crystal	space group	case	method	remark	result	lab value
TaMoW6	R-3m	2 + 2 superlattice	PBE	-	DOS near EF (about ±0.4 eV) 0.440 states/eV per atom	-
bismuth(III) sulfide	-	ultrathin sheet, two layers, parallel, S over Bi	HSE06@PBE	-	ionization potential (IP) 6.45 eV	-
alpha-beryllium chloride	-	-	PBE+D3(BJ)	doubtful: the result may have an error that comes from the set-up or the analysis	conduction-band effective mass 0.68 mₑ	-
Na2BiSbS3Se	Imm2, #44	1 + 1 superlattice	mBJ	-	calculated bandgap energy 0.59 eV	-
ordered GaTe0.5Se0.5	-	ultrathin sheet, two layers, parallel, Te over a hollow	HSE06@PBE	doubtful	electron affinity (EA) 4.19 eV	-
ZrSeTe	-	sheet, two layers, turned 180°, Se over Zr	PBE+D3(BJ)	doubtful	work function Φ 4.89 eV	-
Mn6AgZnN2	P4/mmm	-	r2SCAN	-	DOS near EF (about ±0.4 eV) 0.343 states/eV per atom; spin polarization around the Fermi energy -20.16 %; maximum atom-resolved spin moment 3.149 μB	-
manganese disulfide	-	ultrathin sheet, two layers, parallel, S over S	r2SCAN	-	maximum atom-resolved spin moment 2.926 μB	-
Li2SrTaNbO7	P4/mmm	2 + 2 superlattice	PBEsol	-	density 5.745 g cm⁻³; average nearest-neighbor distance 2.029 Å; a 3.947 Å; unit-cell parameter c 18.08 Å; mean bond length at the Nb site for 6-fold coordination 1.980 Å; mean bond length at the Ta site for 6-fold coordination 1.984 Å	-
MgVAsP	P-3m1, #164	4 + 4 superlattice	r2SCAN	-	DOS near EF (about ±0.4 eV) 0.277 states/eV per atom; spin polarization around the Fermi energy -2.99 %; maximum atom-resolved spin moment 1.090 μB	-
CdHgS2	P3m1	3 + 3 superlattice	PBE	-	volume 26.5 Å^3/atom	-
Y3SiGeF	Pmm2, #25	1 + 1 superlattice	PBEsol	-	mean bond length at the Ge site for 8-fold coordination 3.023 Å	-
MoTaSe2S2	P3m1, #156	4 + 4 superlattice	LDA	-	calculated bandgap energy 0.00 eV	-
CoNiGe4	P4/mmm, #123	-	PET-OMat-S (machine-learned potential)	-	Voigt–Reuss–Hill shear modulus 34.53 GPa; Young's modulus E in the Hill approximation 94.87 GPa; elastic modulus C11 168.4 GPa; elastic modulus C12 109.3 GPa; elastic modulus C13 98.88 GPa; elastic modulus C33 177.3 GPa	-
ordered Cs0.5Rb0.5Br	P4/mmm, #123	1 + 1 superlattice	r2SCAN	-	density 4.155 g cm⁻³; average nearest-neighbor distance 3.636 Å; a 4.223 Å; unit-cell parameter c 8.476 Å; mean bond length at the Cs site for 8-fold coordination 3.714 Å; mean bond length at the Rb site for 8-fold coordination 3.610 Å	-
gallium(II) sulfide	-	ultrathin sheet	LDA	-	ionization potential (IP) 6.41 eV	-
PtS2	-	sheet, two layers, parallel, S over S	PBE	-	electron affinity (EA) 4.67 eV	-
A15 Nb3Ir	-	-	PET-MAD-S 1.6 (machine-learned potential)	-	formation energy per atom -0.46 eV atom⁻¹	-
ordered Zr0.5Ti0.5	P-6m2, #187	3 + 3 superlattice	PBEsol	-	density 5.910 g cm⁻³; average nearest-neighbor distance 2.913 Å; a 3.039 Å; unit-cell parameter c 14.65 Å; mean bond length at the Zr site for 12-fold coordination 3.091 Å; mean bond length at the Ti site for 12-fold coordination 2.958 Å	-
WSSe	-	sheet, two layers, parallel, Se over W	HSE06@PBE	doubtful	ionization potential (IP) 5.88 eV	-
Lu2PBi	R-3m, #166	-	rSCAN	-	DOS near EF (about ±0.4 eV) 0.273 states/eV per atom	-
NiClBr	-	ultrathin sheet	LDA	-	formation energy per atom -0.67 eV atom⁻¹	-
PtPdTe2SeS	Pm, #6	1 + 1 superlattice	PBE+D3(BJ)	-	DOS near EF (about ±0.4 eV) 0.369 states/eV per atom	-
iron monoboride	Pnma, #62	-	WC	-	DOS near EF (about ±0.4 eV) 0.781 states/eV per atom; spin polarization around the Fermi energy -65.12 %; maximum atom-resolved spin moment 1.168 μB	ordered moment 1.1 μB (for Fe, 4 K, magnetisation)